Formula  Space group  Functional  Formation energy [eV/atom]  observed
CrMnBaO6  Pmc2_1, orthorhombic  r2SCAN+U  -2.2  -
Ni2CuSi2  Cmcm  DFT (r2SCAN)  -0.3  -
NiLu2O5  Pbam, orthorhombic  r2SCAN+U  -2.7  -
NiYBO4  Pnma, orthorhombic  r2SCAN+U  -2.8  -
Fe2SiO3Se  P-1, triclinic  r2SCAN+rVV10  -1.8  -
PdGeAs2  P212121  r2SCAN+rVV10  -0.3  -
SbSe3  P2_1, monoclinic  r2SCAN+rVV10  -0.1  -
RbNaCoMnSe3  P-1  DFT (r2SCAN)  -1.0  -
Sb3S4  C2/m, monoclinic  r2SCAN+rVV10  -0.2  -
TiFeLa2AsN3  P4/nmm, tetragonal  DFT (r2SCAN)  -1.5  -
ZrZnN  I4/mmm, tetragonal  DFT (r2SCAN)  -1.0  -
NiCu3S5  Cmcm, orthorhombic  r2SCAN+rVV10  -0.3  -
Cu2MnCr2WSr3  P-3m1, trigonal  DFT (r2SCAN)  0.0  -
Sc4BN5  R-3m, rhombohedral  DFT (r2SCAN)  -1.8  -
AlSmSF4  P2_1/c, monoclinic  r2SCAN+rVV10  -3.6  -
BaW2O7  P21/c  r2SCAN+rVV10  -2.7  -
VAlBO5  Pnnm, orthorhombic  r2SCAN+U  -2.8  -
CaF2  Pnma  DFT (r2SCAN)  -4.2  CaF2 (Fm-3m): formation enthalpy -1220 kJ/mol (298 K)
SrCuScF6  P-1  DFT (r2SCAN)  -3.5  -
ZrZnBi2O6  P2_1, monoclinic  r2SCAN+rVV10  -2.0  -
NbCrPt5  Amm2  DFT (r2SCAN)  -0.6  -
CuGdO2  R-3m, rhombohedral  DFT (r2SCAN)  -2.5  -
NiHf4B  P4/mcc, tetragonal  DFT (r2SCAN)  -0.3  -
Cu2CaO3  C2/c, monoclinic  r2SCANh  -1.6  -
MgSmBa2N3  P2_1/m, monoclinic  DFT (r2SCAN)  -1.0  -
LaCa3As3  P2_13, cubic  DFT (r2SCAN)  -1.5  -
MoO2Cl  Cm, monoclinic  r2SCAN+rVV10  -1.7  -
TaO5N  P-1, triclinic  r2SCAN+rVV10  -1.7  -
Sn3Se5  R-3m  r2SCAN+rVV10  -0.4  -
ScSb  P63/mmc  DFT (r2SCAN)  -1.1  ScSb (Fm-3m): formation enthalpy -224 kJ/mol, or -1.161 eV/atom (298 K, direct synthesis calorimetry)
BiPb9Pd10CoZr10  Pmm2, orthorhombic  DFT (r2SCAN)  -0.6  -
TiTeF8  P21/m  r2SCAN+rVV10  -2.9  -